AsIn₃PSb(100) surface (#44) (film thickness 10.9 Å) was studied in DFT (PBEsol), where its CBM depth below vacuum equals 4.2 eV.
A gallium atom occupying a silicon lattice site (GaSi) (site 2 of 3) in Ge₂SiSn (#156) (sublattice concentration 1/9) was studied in DFT (PBEsol), where its a equals 4.099 angstrom, its c equals 20.45 angstrom, its average distance from the impurity site to the 4 nearest atoms equals 2.498 angstrom and its ΔV_atom/V_atom equals 0.094 %.
Within PBEsol+D3, the (110) surface of zinc-blende GaAs (F-43m) (4.0 Å film) is found to have a CBM depth below vacuum of 3.5 eV. Experiment gives the (110) surface of GaAs (F-43m) an electron affinity of 4.07 eV (single crystal, (110) face, photoelectric threshold minus gap).
The (001) surface of rock-salt CaSe (Fm-3m) (8.8 Å film) was studied in PBE+D3, where its CBM depth below vacuum equals 2.4 eV. As measured, CaSe (Fm-3m) has an electron affinity of 2.32 eV (temperature dependence of conductivity and thermionic emission).
Within r²SCAN+D3(BJ), a two-dimensional (2D) nanosheet of Ga₄S₃Se (#8) (3 ML) (remark: doubtful) is found to have a valence band maximum below the vacuum level of 6.0 eV.
Within PBE+D3(BJ), P4SeS5 (Cm) is found to have a calculated E_gap of 0.0 eV.
Within DFT (PBEsol), the (0001) surface of Nb2WMo2 (R-3m) (4.6 Å film) is found to have a mean density of states in a window of roughly ±0.2 eV centred on E_F of 1.199 states/eV per atom.
Ag₄Al₃GaO₄Se₄ (#160) was studied in PBE+D3(BJ), where its formation energy from the elements equals -0.9 eV per atom.
Sr2Ca4SnGeO2 (Cmmm) was studied in DFT (PBEsol), where its K_0 equals 57 GPa.
Within r²SCAN+D3(BJ), AlAsBSb(112̄0) surface (#160) (film thickness 3.9 Å) is found to have a valence band maximum below the vacuum level of 5.5 eV.
Within MACE-MPA-0 (machine-learned potential), P substituting for Se in PbCdSeTe (R3m) (1 in 7) is found to have a substitutional energy of 1.6 eV.
Within rev-vdW-DF2, a two-dimensional (2D) nanosheet of CoI₄Ni (#12) (2 ML) is found to have an average nearest-neighbour interatomic distance of 2.657 angstrom, a thickness t measured between outermost atomic centres of 9.410 angstrom and an average layer spacing d_avg of 6.437 angstrom.
Within r2SCAN meta-GGA, Y3Th (Pm-3m) is found to have a theoretical density of 6.332 g/cm³, an average nearest-neighbour interatomic distance of 3.589 angstrom, an a of 5.076 angstrom, a mean interatomic distance between thorium and its 12 nearest neighbouring atoms of 3.589 angstrom and a mean interatomic distance between yttrium and its 12 nearest neighbouring atoms of 3.589 angstrom.
Within revPBE+D3, a copper atom occupying a zinc lattice site (CuZn) in cubic zinc sulphide (doped with 25% copper) (remark: doubtful) is found to have a net spin magnetization integrated over the cell of 0.304 Bohr magnetons and a highest spin moment of any atom of 0.117 Bohr magnetons.
Within DFT (PBE), β-tin(100) surface (film thickness 5.9 Å) is found to have a surface energy σ of 0.3 J/m2. Experiment gives Sn (I41/amd) a mean surface energy of 0.685 J/m² (in Sn vapour, wire stretching).
Within DFT-LDA, an indium atom occupying a germanium lattice site (InGe) in Ge₃N₈Si₃ (#146) (sublattice concentration 1/6) is found to have an a of 9.455 angstrom, a c of 5.798 angstrom, an average distance from the impurity site to the 4 nearest atoms of 2.036 angstrom and a ΔV_atom/V_atom of 3.115 %.
Within revPBE, AlCu₃ (#59) (remark: doubtful: it includes the strain energy of another functional's geometry) is found to have a formation energy from the elements of -0.2 eV per atom. When AlCu3 (phase not stated) is measured, the formation enthalpy is -16.8 kcal/mol (298 K).
A silicon atom occupying a gallium lattice site (SiGa) (site 1 of 2) in As₃Ga₂In (#4) (sublattice concentration 1/8) was studied in PBE+D3 (remark: doubtful: it includes the strain energy of another functional's geometry), where its substitutional energy equals 1.1 eV.
AsGaInN (#24) was studied in PBE+D3(BJ), where its calculated energy separation between the highest filled and lowest empty states equals 0.000 eV.
orthorhombic germanium monosulfide (#62) was studied in PBE0@PBE, where its calculated E_gap equals 2.3 eV. Measurements on it find a band gap of 1.7 eV (orthorhombic distorted rocksalt).
Within rSCAN, a neutral H vacancy in AlSnN2H (P-6m2) (30-atom cell, from the pure elements) (remark: doubtful: it includes the strain energy of another functional's geometry) is found to have a ΔE_f of 0.7 eV.
Within DFT-LDA, Al₄As₄InSb(010) surface (#44) (film thickness 4.1 Å) is found to have a valence band maximum below the vacuum level of 5.3 eV.
Within revTPSS, AlInN₂(110) surface (#123) (film thickness 8.8 Å) is found to have a valence band maximum below the vacuum level of 3.7 eV.
Within mBJ, neutral fluorine in an interstitial position (Fᵢ) in zirconium germanate (ZrGeO₄) (#125) (24-atom supercell) is found to have a net spin magnetization integrated over the cell of 1 Bohr magnetons and a highest spin moment of any atom of 0.096 Bohr magnetons.